DFT results

TiNbO4 [R-3m] was studied in MACE-MPA-0 (machine-learned potential) (remark: without LO-TO splitting), where its highest phonon wavenumber at q = 0 (without LO–TO splitting) equals 489 cm^-1. SrHfO3 [Cmcm] was studied in PBE0@PBE, where its calculated band-gap energy equals 6.54 eV. Measurements on SrHfO3 (cubic perovskite, Pm-3m) find a band gap of 6.1 eV. ErReAg4 [F-43m] was studied in PBE, where its magnetization M equals 0.58 μB per atom. Within LDA, CsRbTeI6 [F-43m] (+4.5% [001] uniaxial strain) (remark: doubtful) is found to have a directionally averaged hole effective mass (harmonic mean) of 0.653 m0. Within LDA, SnCdSTe [R3m] is found to have a formation energy of -0.42 eV atom⁻¹. Within LDA, murdochite-type Ni6MnO8 (remark: not the ground state) is found to have a magnetization M of 0.00 μB per atom. Zn2NbAsO7 [C2/m] was studied in PBEsol, where its average of the 4 shortest interatomic distances from the Nb site equals 1.862 angstrom. Within PBEsol, Sr5W5Si6 [Cm] is found to have an avg. 1NN shell distance (W site) of 2.661 angstrom. Within r²SCAN+D3(BJ), W2V2S5Te3 [Cm] ((100)-plane biaxial strain: +1.2%) is found to have a longest Te bond length in the first coordination shell of 2.745 angstrom and a strain perpendicular to the (100) plane of -0.635 %. HfCo3B2 [R-3m] was studied in PBE, where its formation energy equals -0.60 eV atom⁻¹. SrNi2Al2O6 [I4/mcm] was studied in PBE+U, where its atomic volume equals 14.3 Å³/atom. Within HSE06@PBE, MgZn2O3 [I-4m2] ((100)-plane biaxial strain: +1%) is found to have a calculated Eg (direct) of 3.165 eV. In experiments on MgZn2O3 (alloy, P63mc), the band gap is 3.99 eV (film, optical transmission). Within PBEsol, layered hexagonal AlN (P63/mmc symmetry prior to optimization) is found to have a bulk modulus B0 of 214 GPa. In experiments on AlN (wurtzite, P63mc), the bulk modulus is 210 GPa (300 K). Within LDA, Sn3Si [R3m] (remark: doubtful) is found to have an electronic density of states near the Fermi level (within about 0.2 eV) of 0.078 states/eV per atom. 2H delafossite CuGaO2 ((0001)-plane biaxial strain: +3%) was studied in r²SCAN+D3(BJ), where its atomic volume equals 11.3 Å³/atom. Experiment gives unstrained CuGaO2 (R-3m) a volume of 11.32 Å³/atom (diffraction). A sheet of In2TeSe was studied in LDA (remark: doubtful), where its IP equals 5.44 eV. ZrV2N3 [C2/m] was studied in PBE (remark: doubtful), where its spin polarization near the Fermi level equals 3.75 %. Ge3Si2C [Imm2] was studied in TPSS, where its calculated band-gap energy equals 0.00 eV. Within PBE0, gamma-CuBr [F-43m] is found to have a calculated Eg (direct) of 2.415 eV. In the lab, it shows a band gap of 2.94 eV (cubic, 300 K, direct). PbSnSe2 [R-3m] (at 4 gigapascals) was studied in PBEsol, where its atomic volume equals 25.7 Å³/atom. MgZn3O4 [P3m1] was studied in PBEsol, where its directionally averaged hole effective mass (harmonic mean) equals 0.676 m0. HfTiSi2C4 [P3m1] (+3% biaxial (0001) strain at constant perpendicular cell length) was studied in PBE, where its ΔE vs. the undeformed cell equals 25.08 meV per atom and its avg. in-plane stress (+ = tension) equals 10.45 GPa. InB7N8 [Amm2] (at 4 gigapascals) was studied in rev-vdW-DF2, where its unit-cell parameter a equals 2.584 angstrom, its b equals 12.17 angstrom, its unit-cell edge length c equals 9.334 angstrom, its crystallographic density Dx equals 3.422 g/cm³, its mean nearest-neighbor separation equals 1.476 angstrom and its minimum distance from N to its nearest neighbors equals 1.344 angstrom. MoSTe [R3m] ((0001)-plane biaxial strain: -1.5%) was studied in PBE0, where its calculated Eg (direct) equals 2.412 eV.